Calculated properties

Bi1 La1 O1 S1 Se1 [P4/nmm, #129]
functional: HSE06 with spin-orbit coupling
calculated VBM–CBM gap: 0.42 eV
measured: band gap = 0.5 eV (polycrystal, diffuse reflectance)

Ge1 Si7 Ti4 [I2<sub>1</sub>2<sub>1</sub>2<sub>1</sub>, #24]
functional: r²SCAN
mass density: 4.49 g/cm^3
energy relative to competing phases: 45 meV atom⁻¹
atomisation energy per atom: 5.11 eV atom⁻¹
DOS at E<sub>F</sub>: 0.36 per eV per atom

CuSi<sub>3</sub> (copper silicide) [Cmcm, #63]
functional: r²SCAN
mass density: 3.69 g/cm^3
energy relative to competing phases: 294 meV atom⁻¹
atomisation energy per atom: 4.21 eV atom⁻¹
DOS at E<sub>F</sub>: 0.15 per eV per atom

CuCdSi3As5 [Fdd2]
functional: r2SCAN+rVV10
mass density: 4.87 g/cm^3
energy relative to competing phases: 24 meV atom⁻¹
atomisation energy per atom: 3.63 eV atom⁻¹

Sc<sub>2</sub>RhO<sub>5</sub> (scandium rhodium oxide) [Cc, #9]
functional: r²SCAN
calculated VBM–CBM gap: 0.00 eV

Ti<sub>2</sub>AuZnSb<sub>3</sub> (titanium gold zinc antimonide) [Cm, #8]
functional: r²SCAN
cell volume per atom: 20.4 A^3/atom

MgNiPd<sub>2</sub> intermetallic [P4/mmm, #123]
functional: r²SCAN
cell volume per atom: 14.0 A^3/atom

CaMgO<sub>2</sub> (calcium magnesium oxide) [P4/n, #85]
functional: r²SCAN
calculated VBM–CBM gap: 4.00 eV